Q: What does r²SCAN give for NbLa₃O₇ (Cmcm, no. 63) ([001], [100] shear strain component = +2.4%)?
A: The energy relative to the unstrained cell is 2.452 meV/atom and the shear stress is 2.179 GPa.

Q: What does HSE06 give for Ga₄Fe₃Ru (P4/mmm, no. 123) (remark: doubtful: it relaxed to a cell whose proportions differ from the given one's by over 8%)?
A: The theoretical band gap is 0.00 eV.

Task: estimate the PET-OMAD-S (machine-learned potential) result for Al₆Ag₆WMoTi₂ (Fmmm, no. 69) (ε_[010] = +2.4%, uniaxial) (remark: doubtful: it relaxed to a cell whose proportions differ from the given one's by over 8%).
Answer: volume 16.1 Å³/atom

Q: What does MACE-MPA-0 (machine-learned potential) give for MgSb₄O₈ (P1̄, no. 2) (remark: without LO-TO splitting)?
A: The highest zone-center phonon is 627 cm-1.

Task: estimate the GFN1-xTB (tight binding) result for 21R-silicon carbide.
Answer: electron effective mass 0.59 m_e
When SiC (α, P63mc) is measured, the electron mass is 0.6 m_e (averaged effective mass).

Task: estimate the rVV10 result for MoWO₅ (Pmma, no. 51).
Answer: density of states within about 0.4 eV of the Fermi level 0.472 states/eV per atom

Task: estimate the HSEsol result for Lu₂YLa₃O₉ (P3m1, no. 156) ((101̄0) in-plane biaxial strain of -3%).
Answer: theoretical smallest direct gap 5.135 eV

Task: estimate the mBEEF result for Co₂Ni₃Mo (P6̄m2, no. 187).
Answer: volume 11.5 Å³/atom

Task: estimate the r2SCAN+D4 result for In₄P₃Bi (I4̄2m, no. 121) (remark: doubtful: it includes the strain energy of another functional's geometry).
Answer: formation energy -0.24 eV/atom

Task: estimate the MACE-MPA-0 (machine-learned potential) result for Al₅Cu₂Co₂Ir (C2/m, no. 12) (remark: without LO-TO splitting).
Answer: highest zone-center phonon 352 cm-1

Q: What does r²SCAN give for Ga₃Ag₄CdSr₂ (P4̄m2, no. 115)?
A: The density of states within about 0.2 eV of the Fermi level is 0.492 states/eV per atom.

Task: estimate the LDA result for CrNa₃O₄ (I4̄2m, no. 121).
Answer: density of states within about 0.2 eV of the Fermi level 0.558 states/eV per atom, spin polarisation near the Fermi level 100 % and largest spin moment on one atom 0.868 μB

Q: What does r2SCAN+rVV10 give for Sc2SeTe2 (R3m) (+1.2% biaxial strain in the (0001) plane)?
A: The electron effective mass is 0.61 m_e.

Q: What does SCAN give for güggenite (Cu₂MgO₃) ([100], [001] shear strain component = +1.5%)?
A: The density of states within about 0.4 eV of the Fermi level is 0.348 states/eV per atom.

Q: What does PBEsol give for Pd₅Co₃ (P2/m, no. 10) (remark: not the ground state)?
A: The density is 11.12 g/cm³, the mean distance to the nearest neighbour is 2.595 Å, the lattice constant a is 5.304 Å, the lattice constant b is 3.762 Å, the lattice constant c is 5.308 Å and the β of the conventional cell is 91.80 °.

Q: What does PET-OMat-S+D3(BJ) (machine-learned potential) give for Cd₃PbS₄ (Pm, no. 6)?
A: The volume is 26.7 Å³/atom.

Q: What does SevenNet-0 (machine-learned potential) give for AuCs₂As (Cmcm, no. 63)?
A: The shear modulus (Hill average) is 3.91 GPa, the Young's modulus (Hill average) is 10.59 GPa, the Poisson's ratio (Hill average) is 0.356, the longitudinal speed of sound in a polycrystal is 1.749 km/s, the transverse speed of sound in a polycrystal is 0.828 km/s and the elastic Debye temperature is 81.66 K.

Q: What does HSE06 give for GaNiAuSc (P6₃mc, no. 186)?
A: The density of states within about 0.2 eV of the Fermi level is 0.333 states/eV per atom.

Q: What does r²SCAN give for SrBi2O6 (P-31m) (+1% uniaxial strain along [11-20])?
A: The lattice constant c is 5.351 Å, the density is 6.873 g/cm³, the mean distance to the nearest neighbour is 2.167 Å, the shortest distance from O to its first shell of neighbours is 2.117 Å, the longest distance from O to its first shell of neighbours is 2.126 Å and the mean transverse strain is -0.386 %.
Experimentally, unstrained SrBi2O6 (P-31m) has a = 5.541, c = 5.34 Å (diffraction).

Task: estimate the r²SCAN result for HgTa2O6 (P42/mnm) (+1.5% biaxial strain in the (001) plane).
Answer: theoretical smallest direct gap 2.795 eV

Q: What does r²SCAN give for NiLa₂Sb (Pnma, no. 62) (ε_[001] = -1%, uniaxial)?
A: The volume is 27.8 Å³/atom.

Q: What does PBEsol give for GaNi₄La₂Si₃ (P4̄m2, no. 115)?
A: The density of states within about 0.2 eV of the Fermi level is 0.724 states/eV per atom.

Task: estimate the rev-vdW-DF2 result for Nb₃WS₇Te (Pm, no. 6) ((001) in-plane biaxial strain of +2.4%).
Answer: theoretical band gap 0.00 eV

Task: estimate the PET-OMAD-S (machine-learned potential) result for Bi₄Cd₄Sr₃BaS₂ (Amm2, no. 38) (external pressure of 1.5 GPa).
Answer: volume 29.9 Å³/atom

Task: estimate the MS-B86bl result for RuMn₇ (I4/mmm, no. 139).
Answer: magnetic moment 0.21 μB/atom

Task: estimate the HSE06 result for Cu₅Ir₃Ti₈ (P4mm, no. 99).
Answer: theoretical band gap 0.00 eV

Q: What does r2SCAN+rVV10 give for GeSc₄Se₇ (P3̄m1, no. 164) (ε_[112̄0] = +1.5%, uniaxial)?
A: The mean transverse strain is -0.355 %.

Q: What does HSE06 give for Ir₄LaCaAs₄ (P4/mmm, no. 123)?
A: The theoretical band gap is 0.00 eV.

Q: What does LDA give for Mn2CN2O2 (C2/m)?
A: The magnetic moment is 0.00 μB/atom.

Q: What does HSE06 give for Zr2CoPtCu2Al2 (P-4m2)?
A: The theoretical band gap is 0.00 eV.

Q: What does r2SCAN+rVV10 give for Sn₂MgI₆ (C2/m, no. 12)?
A: The volume is 39.0 Å³/atom.

Task: estimate the v2-sregTM result for Fe₃CrTe₄ (P4̄3m, no. 215).
Answer: magnetic moment 0.96 μB/atom